Calculations on aluminum antimonide (biaxial ε$_{∥}$ = +1%, (111) plane) with PBEsol+SOC yield an E$_{strained}$ − E$_{unstrained}$ of 2.011 meV per atom and an average in-plane stress (tensile positive) of 1.113 GPa.
Calculations on LuCu4In (space group F-43m) (+3.6% biaxial strain in the (001) plane) with rev-vdW-DF2 yield a DOS within ~0.2 eV of E$_{F}$ of 0.131 states/eV per atom, an E$_{strained}$ − E$_{unstrained}$ of 19.45 meV per atom and an average in-plane stress (tensile positive) of 5.571 GPa.
Calculations on Ir$_{3}$Co (space group Pm$\bar{3}$m, #221) with HSE (remark: doubtful: a missing or small moment may come from starting with too little spin, or none) yield a DOS within ~0.2 eV of E$_{F}$ of 0.939 states/eV per atom and a Fermi velocity averaged over the Fermi surface of 4.747 10⁵ m/s.
With WC, we obtain for cesium tin chloride (space group I4/mcm, #140) (same cell size and shape as CsSnBr$_{3}$) a calculated energy gap of 1.36 eV. Experimentally, unstrained CsSnCl3 (cubic perovskite, Pm-3m) has a band gap of 2.83 eV (powder, 300 K, UV-visible diffuse reflectance).
Calculations on Ga$_{4}$PAsSb$_{2}$ (space group Amm2, #38) with HSE yield an electron effective mass of 0.07 m_0.
Calculations on Sr$_{2}$Mg$_{2}$HfScPd$_{4}$ (space group C222, #21) with GGA-PBEsol (remark: without LO-TO splitting) yield an ω$_{max}$(Γ) of 294 cm-1.
With r2SCAN+rVV10, we obtain for Pt₄VMnMo₂ (space group Cmmm) (remark: doubtful) a DOS within ~0.2 eV of E$_{F}$ of 0.634 states/eV per atom, a DOS spin polarization near E$_{F}$ of -3.55 % and a maximum site-projected spin moment of 3.642 Bohr magnetons.
Calculations on iridium monoboride (space group Cmcm, #63) with WC (remark: doubtful: it includes the strain energy of another functional's geometry) yield an energy relative to the P4/nmm phase of -11.65 meV per atom.
Calculations on PtN2O2 (space group R-3m) with r2SCAN+D3(BJ) yield an E$_{f}$ of -0.32 eV per atom.
With TASK, we obtain for BaBi$_{2}$Al$_{2}$O$_{7}$ (space group R32, #155) an electron effective mass of 0.94 m_0.
With r2SCAN+D3(BJ), we obtain for LiSc$_{2}$TaO$_{6}$ (space group R3, #146) an atomic volume of 11.4 Å³ per atom.
Calculations on aluminum niobate (space group F$\bar{4}$3m, #216) with r²SCAN yield an E$_{f}$ of -3.04 eV per atom.
Calculations on CaYZn$_{2}$Ge$_{2}$ (space group P$\bar{3}$m1, #164) (same cell size and shape as CaYCu$_{2}$Ge$_{2}$) with GGA-PBEsol yield a DOS within ~0.2 eV of E$_{F}$ of 0.372 states/eV per atom.
With MACE-MPA-0+D3(BJ) (machine-learned potential), we obtain for tristrontium silicate (space group P$\bar{4}$3m, #215) (remark: without LO-TO splitting) an ω$_{max}$(Γ) of 876 cm-1.
With r²SCAN, we obtain for PtFe$_{3}$ (space group R$\bar{3}$m, #166) a density of 11.44 g/cm^3, a ⟨d$_{NN}$⟩ of 2.546 angstrom, an a-axis length of 2.715 angstrom, a c-axis length of 24.73 angstrom and an average of the 12 shortest interatomic distances from the Fe site of 2.638 angstrom.
With r²SCAN, we obtain for FeCo$_{2}$Ga (space group Fm$\bar{3}$m, #225) ([111] axis strained by +1.5%, remaining dimensions unchanged) a lowest Γ-point phonon frequency excluding acoustic modes (imaginary reported as negative) of 212.4 cm-1.
Calculations on ZnAlAsS (space group R3m, #160) with GGA-PBEsol yield an electron effective mass of 0.16 m_0.
With GGA-PBEsol, we obtain for CdIn$_{2}$SiN$_{4}$ (space group I$\bar{4}$2m, #121) (at 5 GPa) an atomic volume of 13.1 Å³ per atom.
Calculations on InSiTe3 (space group C2/m) with r2SCAN+SOC yield an electron effective mass of 0.52 m_0.
Calculations on Tl$_{2}$NbIO$_{6}$ (space group R3m, #160) with SevenNet-l3i5 (machine-learned potential) yield an atomic volume of 16.6 Å³ per atom.
Calculations on Ga$_{7}$P$_{6}$As (space group R3m, #160) with GGA-PBEsol (remark: doubtful) yield an orientationally averaged electronic relative permittivity ε$_{r}$,∞ of 11.01, an isotropic average of the lattice thermal conductivity tensor at 300 K of 43.53 W/m-K, a phonon thermal conductivity perpendicular to the c-axis at 300 K of 48.62 W/m-K, a c-axis lattice thermal conductivity at 300 K of 33.35 W/m-K, a direction-averaged lattice contribution to the thermal conductivity at 300 K with every element isotopically pure of 45.81 W/m-K and a n$_{avg}$ (long-wavelength limit, mean over directions) of 3.318.
With r²SCAN, we obtain for Sc$_{3}$Ir$_{2}$In$_{3}$ (space group P$\bar{6}$2m, #189) (same cell size and shape as Ti$_{3}$Ir$_{2}$In$_{3}$) a DOS within ~0.2 eV of E$_{F}$ of 0.565 states/eV per atom.
Calculations on In$_{2}$Ga$_{2}$AsSb$_{2}$P (space group Pm, #6) with PET-OMat-S (machine-learned potential) yield a G$_{VRH}$ of 26.31 GPa, a Young's modulus (Voigt–Reuss–Hill average) of 66.65 GPa, a highest phonon frequency at q = 0 for the cell used in the calculation of 289.6 cm-1, an E$_{mix}$ (ref. In$_{2}$Ga$_{2}$AsSb$_{3}$ and In$_{2}$Ga$_{2}$AsP$_{3}$, both Pm) of 32.03 meV per atom, a ν$_{H}$ of 0.266 and an empirically predicted hardness H$_{V}$ of 3.973 GPa.
Calculations on Ti$_{2}$RhPtZn$_{2}$ (space group P$\bar{6}$m2, #187) with r²SCAN yield an elastic modulus C$_{33}$ of 278.9 GPa, an elastic modulus C$_{44}$ of 27.07 GPa, a ν$_{H}$ of 0.375, a longitudinal sound speed in the polycrystalline material of 4.869 km/s, an aggregate shear-wave velocity V$_{S}$ of 2.175 km/s and a Debye characteristic temperature from elastic data of 299.3 K.
Calculations on In2HfN2 (space group R-3m) with rVV10 (remark: doubtful: the gap is so narrow that the bands may be inverted) yield a directional harmonic mean hole mass ⟨1/m$_{h}$*⟩⁻¹ of 0.186 m_0.
With r2SCAN-L, we obtain for B2NP (space group I-42d) (+2% uniaxial strain along [100]) an atomic volume of 8.7 Å³ per atom.
With r²SCAN, we obtain for Ga$_{3}$AlSb$_{2}$As$_{2}$ (space group Amm2, #38) a mean nearest-neighbour (NN) distance of arsenic for a coordination number of 4 of 2.501 angstrom.
Calculations on FeAg$_{2}$Cu (space group P4/mmm, #123) with DFT-LDA (remark: doubtful: it includes the strain energy of another functional's geometry) yield an E$_{f}$ of 0.32 eV per atom.
Calculations on Mo$_{4}$Rh$_{3}$Pt (space group Fmm2, #42) with SevenNet-l3i5 (machine-learned potential) yield a G$_{VRH}$ of 43.25 GPa, a Young's modulus (Voigt–Reuss–Hill average) of 122.9 GPa, a ν$_{H}$ of 0.421, a longitudinal sound speed in the polycrystalline material of 5.081 km/s, an aggregate shear-wave velocity V$_{S}$ of 1.880 km/s and a Debye characteristic temperature from elastic data of 257.3 K.
With TPSS, we obtain for In$_{2}$Al$_{4}$As$_{3}$PSb$_{2}$ (space group C2, #5) a calculated energy gap of 0.64 eV.
With r²SCAN, we obtain for copper carbodiimide (space group Cmcm, #63) (remark: doubtful: a missing or small moment may come from starting with too little spin, or none) a DOS within ~0.4 eV of E$_{F}$ of 0.494 states/eV per atom.
With HSE, we obtain for MgZrCo$_{4}$ (space group F$\bar{4}$3m, #216) (remark: doubtful: the run may have ended in a false, metastable or unconverged electronic or spin state; without LO-TO splitting) an ω$_{max}$(Γ) of 322 cm-1.